According to DFT-PBEsol, Ti6GaSn (space group Pmm2) has a calculated band gap of 0.00 eV.
According to r2SCAN+rVV10, titanium nitride bromide (TiNBr) (space group R-3m) (ε_biax = -0.75% in the (0001) plane) has a calculated band gap of 0.72 eV.
At the rev-vdW-DF2 level, germanium monoxide (GeO) (space group P6_3mc) shows a calculated band gap of 1.41 eV.
At the SCAN+rVV10 level, AuCuO (space group P2_1/m) (ε_biax = +0.5% in the (100) plane) shows a calculated band gap of 0.44 eV.
According to TM, Y4CoCuS2 (space group Amm2) (+3% biaxial strain in the (001) plane) has a calculated band gap of 0.00 eV.
According to rev-vdW-DF2, ReSSe (space group P3m1) has a calculated band gap of 0.00 eV. Measurements on ReSSe (alloy, P-1) find an optical gap of 1.39 eV (exciton peak in optical absorption).
According to r2SCAN+rVV10, OsS2Cl12 (space group C2/m) has a calculated band gap of 0.39 eV.
According to WC, HfPdRuGa (space group F-43m) has a calculated band gap of 0.00 eV.
At the DFT-HSE06 level, platinum monoboride (PtB) (space group I4/mmm) ([110]–[001] shear strain: +1.8%) shows a calculated band gap of 0.00 eV.
At the DFT-r2SCAN level, HfCo3 (space group Pm-3m) shows a calculated band gap of 0.00 eV.
According to DFT-HSE06, CuSiAsS (space group R3m) has a calculated band gap of 1.10 eV.
According to mBEEF, Mn2Rh3Sb (space group P-3m1) (-3% biaxial strain in the (0001) plane) has a calculated band gap of 0.00 eV.
At the DFT-HSE06 level, Rb2TlTb3S6 (space group C2/m) shows a calculated band gap of 2.84 eV.
According to DFT-HSE06, AgSc2AsSe2 (space group I-4m2) (constrained to the AgIn2AsSe2 lattice) has a calculated band gap of 1.90 eV.
According to DFT-HSE06, Mo2Al3 (space group I4/mmm) ((001)-plane biaxial strain: +2.4%, cell clamped out of plane) has a calculated band gap of 0.00 eV.
According to DFT-r2SCAN, La4BiTe3 (space group Cmmm) has a calculated band gap of 0.00 eV.
According to optB88-vdW, wurtzite lithium bromide (space group P6_3mc) has a calculated band gap of 5.02 eV. In experiments on LiBr (Fm-3m), the band gap is 7.9 eV.
At the DFT-HSE06 level, BeZn3SSe3 (space group Cm) shows a calculated band gap of 2.97 eV.
At the TASK level, C14H4Te12 (space group P-1) shows a calculated band gap of 0.79 eV.
According to DFT-r2SCAN, Mg2Pt3Si (space group R-3m) has a calculated band gap of 0.00 eV.
According to MN15, CaBi2O6 (space group P-31m) (+0.5% biaxial strain in the (10-10) plane) has a calculated band gap of 4.40 eV.
At the DD-r2SCANH level, C6H2Al2Cl2O4 (space group P-1) shows a calculated band gap of 4.70 eV.
According to DFT-HSE06, ZrCo5 (space group F-43m) (uniaxial [111] strain of -2.4%) has a calculated band gap of 0.00 eV.
According to DFT-HSE06, Au2SnSb2 (space group R-3m) (ε_biax = +3% in the (0001) plane) has a calculated band gap of 0.00 eV.